First-principles data

Within r2SCAN, AgW₅ [Cmmm] is found to have an atomic volume of 16.2 Å^3/atom.
LiN3 [R-3m] was studied in PET-OMAD-S (machine-learned potential), where its atomic volume equals 10.8 Å^3/atom.
Within LDA, Ag₂BaSiSTe₃ [Cm] is found to have an atomic volume of 27.7 Å^3/atom.
Pb₃Si₂C₃ [Fmm2] was studied in HISS, where its atomic volume equals 19.0 Å^3/atom.
ScGaAl2N4 [P-42m] (+1% biaxial strain in the (001) plane) was studied in PET-MAD-S 1.6+D3(BJ) (machine-learned potential), where its atomic volume equals 11.6 Å^3/atom.
Within HSE03, Sn₂Co₂Ni [P3m1] is found to have an atomic volume of 15.0 Å^3/atom.
Within WC, Ga₂Au₂ScSr [P3̄m1] is found to have an atomic volume of 21.3 Å^3/atom.
Within AM05, ZrSi₂C₃ [Imm2] (-1.5% uniaxial strain along [010]) is found to have an atomic volume of 12.0 Å^3/atom.
Within r2SCAN, SnCaBa [P1̄] is found to have an atomic volume of 40.1 Å^3/atom.
Pd₂YLaMg₂Si₄ [C222] was studied in vdW-DF3-opt2, where its atomic volume equals 18.5 Å^3/atom.
Within PET-OMat-S (machine-learned potential), L12 CrPt3 [Pm-3m] (+2.25% biaxial strain in the (110) plane) is found to have an atomic volume of 15.4 Å^3/atom. As measured, unstrained CrPt3 (Pm-3m) has a volume of 14.52 Å³/atom (diffraction).
Within r2SCAN+D3(BJ)-ATM, Zr₃S₃Se₂Te [Cm] is found to have an atomic volume of 25.7 Å^3/atom.
CoFe₅ [P6̄2m] was studied in MACE-MPA-0 (machine-learned potential), where its atomic volume equals 11.7 Å^3/atom.
Within GFN1-xTB (tight binding), AlIn₄P₅ [I4̄m2] is found to have an atomic volume of 25.4 Å^3/atom.
Mg3Sn3S4Se2 [P3m1] was studied in PBEsol, where its atomic volume equals 21.4 Å^3/atom.
Within PET-OMat-S (machine-learned potential), Zn₂Zr₇HfMg₂ [I4mm] is found to have an atomic volume of 21.8 Å^3/atom.